First-principles data

formula & symmetry & case & expt. & functional & remark & electron affinity χ [eV] \\
\hline
aluminum nitride & - & (110)-oriented film, about 11 Å thick, with Sc for the outermost Al & - & GGA-PBEsol & - & 1.87 \\
Sn$_3$PtSe$_8$ & C2/m & 2D slab, 2 layers & - & HSE06@PBE & - & 4.86 \\
AlGa$_3$Te$_4$ & - & 2D slab & - & SCAN & - & 3.90 \\
antimony selenide & - & 2D slab & - & HSEsol & - & 4.65 \\
(0 1 0) HZO surface & Pc & 5.0 Å film & - & DFT-LDA & - & 4.05 \\
(1 0 0) Mg$_4$CdS$_5$ surface & I$\bar{4}$m2 & 8.1 Å film & - & HSE03 & - & 3.22 \\
CdGeP2 & R3m & (11-20) surface, 8.0 Å film & CdGeP2 (chalcopyrite, I-42d): electron affinity 3.98 eV & DFT-LDA & - & 4.84 \\
In$_6$Se$_3$Te$_2$S & Cm & 2D slab, 2 layers & - & r²SCAN+D4 & doubtful & 4.09 \\
(1 1 0) beta-silicon carbide surface & - & 6.2 Å film, hydrogen-capped & - & WC & - & 2.76 \\
TiGaCl$_6$ & - & neutral Ti-site vacancy in a sheet, 32-atom cell & - & GGA-PBE & - & 5.74 \\
(11$\bar{2}$0) germanium monosulfide surface & R3m & 7.5 Å film & GeS (Pnma): electron affinity 4.11 eV (photoemission ionisation energy minus band gap) & HSEsol & - & 3.89 \\
HfSSe & - & 2D slab & - & HSE06 hybrid DFT & - & 4.73 \\
GeSi3 & P2/m & (001) surface, 13.4 Å film, hydrogen-capped & - & GGA-PBEsol & - & 3.80 \\
(1 1 0) rocksalt lead selenide surface & Fm$\bar{3}$m & 4.4 Å film & PbSe (Fm-3m): electron affinity 4.2 eV & rSCAN & - & 3.24 \\
(0 0 1) trirutile-type magnesium tantalate surface & - & 9.2 Å film & - & GGA-PBE & - & 4.97 \\
LiAlO2 & P41212 & (001) surface, 7.8 Å film & - & PBE+D3 & - & 2.58 \\
wurtzite InN & P63mc & (10-10) surface, 6.1 Å film & InN (P63mc): electron affinity 5.8 eV (approximate value) & GGA-PBE & - & 4.51 \\
(0 1 0) GeSi$_4$C surface & Cm & 3.6 Å film & - & DFT-LDA & - & 4.38 \\
(10$\bar{1}$0) HgZnSe$_2$ surface & P6$_3$mc & 3.7 Å film & - & GGA-PBE & - & 4.36 \\
(0 1 0) AlGaPAs surface & Pmc2$_1$ & 6.8 Å film & - & PBEsol+D3 & - & 4.04 \\
(1 1 1) cubic silver oxide surface & - & 5.4 Å film & - & r2SCAN meta-GGA & - & 4.49 \\
(1 1 0) SnTiO$_4$ surface & I4$_1$md & 7.1 Å film & - & GGA-PBE & - & 5.49 \\
(0 0 1) rocksalt calcium selenide surface & Fm$\bar{3}$m & 8.8 Å film & CaSe (Fm-3m): electron affinity 2.32 eV (temperature dependence of conductivity and thermionic emission) & GGA-PBEsol & - & 2.65 \\
MgO & Fm-3m & (001) surface, 12.5 Å film & MgO (Fm-3m): electron affinity 0.85 eV & DFT-LDA & - & 1.71 \\
ScTaO4 & I-4m2 & (100) surface, 5.9 Å film & - & HSE06 hybrid DFT & - & 3.66 \\
(11$\bar{2}$0) LiCuClBr surface & P3m1 & 15.5 Å film & - & HSE06 hybrid DFT & - & 2.61 \\
(1 1 0) Ba$_2$S$_3$ surface & I4$_1$md & 6.2 Å film & - & r2SCAN meta-GGA & - & 2.10 \\
ScIn$_3$Te$_4$ & - & (100)-oriented film, about 8 Å thick, with S for the outermost Te & - & PW91 & - & 4.77 \\
(11$\bar{2}$0) rhombohedral perovskite lanthanum aluminate surface & - & 10.7 Å film & - & PBE+D3 & - & 2.42 \\
CsRbFCl & P4mm & (110) surface, 9.5 Å film & - & r2SCAN meta-GGA & - & 0.73 \\
(11$\bar{2}$0) PtSTe surface & P3m1 & 3.8 Å film & - & GGA-PBE & - & 4.07 \\
Cd2As2O7 & - & (110) film, about 11 Å thick, with S for the outermost O & - & GGA-PBEsol & - & 4.96 \\